Computed values

MoW2O9 (Cmmm) by HSEsol => calculated min. direct gap 1.978 eV
Co2Ni3Si10 (R-3m), +1.6% biaxial strain in the (0001) plane by PBEsol => cell volume per atom 13.0 Å³ per atom
ordered GaP₀.₂₅As₀.₇₅ (#121), -4.5% biaxial strain parallel to (001), zero out-of-plane strain by TASK => conduction-band effective mass 0.42 m0; vs measured: GaP0.25As0.75 (alloy, F-43m): electron mass = 0.15 m_e (5.7e+18 carriers per cm³, 300 K, n-type, reflectivity and Faraday rotation)
W₂MoReTe₈ (#6) by r2SCAN => calculated energy gap 0.00 eV
cinnabar-type mercury telluride, P = 4 GPa by PBEsol (remark: without LO-TO splitting) => highest-frequency Γ mode without LO–TO splitting 165 cm^-1; vs measured: HgTe (zinc blende, F-43m): highest zone-centre phonon = 116 cm⁻¹ (film, 1.5 K, resonant Raman scattering)
TaNO (C2/m) by PBEsol => unit-cell parameter a 13.04 Å, b 3.865 Å, c-axis lattice parameter 6.694 Å, mass per unit volume 8.716 g/cm3, mean distance to the closest neighbouring atom 1.947 Å, conventional unit cell angle β 107.6 °; vs measured: a = 12.931, b = 3.874, c = 6.698 Å (powder X-ray diffraction, on the paper's own axes)
In₃P₂Sb (#22) by PBE => cell volume per atom 29.6 Å³ per atom
titanium diselenide, 2D sheet by PBEsol => electron work function 5.46 eV
titanium orthosilicate (#65) by GW (G₀W₀@PBEsol) => calculated energy gap 2.89 eV
monoclinic MnSb₂S₄ (#12), biaxial ε∥ = +0.75%, (001) plane by HSEsol => calculated energy gap 1.58 eV; vs measured: unstrained MnSb2S4 (phase not stated): band gap = 1.0 eV (600 to 750 K, thermal gap, electrical conductivity)
Sb2SeTe2, sheet, +1% biaxial strain in its plane by PBE => calculated energy gap 0.69 eV
Co₃Cu (#139), biaxial ε∥ = -0.8%, (110) plane by PBEsol => unit-cell parameter a 3.503 Å, c-axis lattice parameter 6.935 Å, mass per unit volume 9.381 g/cm3, mean distance to the closest neighbouring atom 2.458 Å, minimum distance from Co to its nearest neighbors 2.458 Å, first-shell Co bond distance (max.) 2.495 Å